Ni₂WVHf₂Si₆ (space group Cm, no. 8) by MS0 (remark: doubtful: it includes the strain energy of another functional's geometry) → E_form -0.26 eV/atom
CH₄N₂Se (space group P2₁2₁2, no. 18), at a pressure of 2 GPa by N12 (remark: doubtful) → hole conductivity effective mass (directional harmonic mean) 1.071 m_0
NiTa₇ (space group Im-3m, no. 229) by PET-OMat-S (machine-learned potential) → E_form 0.01 eV/atom
tantalum trisulfide (space group P2₁/m, no. 11) by r²SCAN+D3(BJ) → mean distance d_avg of the 8 nearest atoms from the Ta site 2.543 Å
Bi₂CdSrRb₂ (space group P-4m2, no. 115) by vdW-DF3-opt2 (remark: doubtful: the gap is so narrow that the bands may be crossed or inverted) → calculated direct gap E_g,dir 0.116 eV
BaTeBr (space group Immm) by r²SCAN+D4 (remark: doubtful: it includes the strain energy of another functional's geometry) → E_form -2.07 eV/atom
Al₃GaInSb₅ (space group R3m, no. 160) by HSE → average volume per atom 30.4 A^3/atom
C₁₇H₂₂B₁₀ (space group P-1, no. 2) by r²SCAN+D3(BJ) (remark: doubtful: the cell isn't fully relaxed) → hole conductivity effective mass (directional harmonic mean) 5.446 m_0
Al₂Cu₂Se₂TeS (space group P1, no. 1) by PET-OMAD-S (machine-learned potential) → E_form -0.55 eV/atom
Ni₂PtCo₃ (space group P2/m, no. 10) by GGA-PBEsol → electronic density of states near the Fermi level (within about 0.2 eV) 1.136 states/eV per atom, electron spin polarization in an energy window around E_F -69.20 %, shear modulus (VRH average) 121.4 GPa, E_Hill 311.3 GPa, highest spin moment of any atom 1.767 μ_B, Poisson's ratio ν_H in the Hill approximation 0.282
V2FeGaN (space group P4/mmm) by HSE (remark: doubtful) → magnetic moment per atom 0.03 μ_B/atom
InNiSr (space group Pnma, no. 62) by HSEsol+SOC → calculated band-gap energy 0.00 eV
C4H6N2Te4 (space group P-1), at 1 GPa by rVV10 → hole conductivity effective mass (directional harmonic mean) 0.525 m_0
C2H4N4 (space group Cc) by r²SCAN+D3(BJ) → average volume per atom 9.3 A^3/atom; vs lab value: volume 10.35 Å³/atom (296 K, diffraction)
C₁₄H₁₄N₄O₄ (space group P-1, no. 2) by r²SCAN+D3(BJ) → average volume per atom 9.1 A^3/atom; vs lab value: volume 9.93 Å³/atom (298 K, diffraction)
La2LuScO6 (space group P-6m2) by SOGGA → calculated direct gap E_g,dir 1.574 eV
AlZn₂NSe₂ (space group Cmc2₁, no. 36) by PBEsol+D3(BJ) → hole conductivity effective mass (directional harmonic mean) 0.413 m_0
AlAu₄Ag₄ (space group Cm, no. 8) by GGA-PBEsol → average volume per atom 16.6 A^3/atom
cadmium(II) sulfide (space group R3m, no. 160) by PET-MAD-S 1.6 (machine-learned potential) → average volume per atom 25.4 A^3/atom; vs lab value: CdS (F-43m): volume 24.81 Å³/atom (diffraction)
Pd₂PtCo (space group I-4m2, no. 119) by rev-vdW-DF2 → magnetic moment per atom 0.72 μ_B/atom
Li₂SiTeO₆ (space group R3, no. 146) by r²SCAN → E_form -2.05 eV/atom
CdPb₃SeTe₃ (space group Cm, no. 8), (001) biaxial strain, ε = +3% by GGA-PBEsol (remark: doubtful) → hole conductivity effective mass (directional harmonic mean) 0.220 m_0
NiFe₂Nb₃ (space group I4/mmm, no. 139) by SevenNet-l3i5 (machine-learned potential) → average volume per atom 14.6 A^3/atom
zinc metagermanate ilmenite by DFT-LDA → average electron effective mass 0.24 m_0
titanium orthosilicate (space group F-43m, no. 216) by GGA-PBEsol → shear modulus (VRH average) 25.95 GPa, E_Hill 72.47 GPa, c11 139.4 GPa, c12 105.1 GPa, c44 34.20 GPa
HfZrTaO6 (space group I4mm) by MVS → electronic density of states near the Fermi level (within about 0.4 eV) 0.420 states/eV per atom
C₁₀H₁₂As₂ (space group P-1, no. 2) by MS-PBEl (remark: doubtful) → hole conductivity effective mass (directional harmonic mean) 4.042 m_0
C₄H₄Cl₂HgN₂O (space group P2₁/c, no. 14), at a pressure of 3 GPa by r²SCAN+D3(BJ) → average electron effective mass 1.62 m_0
Al₇PAs₂Sb₄ (space group R3m, no. 160), at a pressure of 4 GPa by GGA-PBEsol → calculated direct gap E_g,dir 0.431 eV
C₂H₂Cl₄ (space group P2₁/c, no. 14) by rev-vdW-DF2 (remark: doubtful) → average electron effective mass 3.43 m_0
PdCaAs (space group P-6m2, no. 187) by sX-LDA → average volume per atom 20.3 A^3/atom
Lu₆Se₅ (space group C2/m, no. 12), (001) biaxial strain, ε = -1.6% by SOGGA → calculated band-gap energy 0.00 eV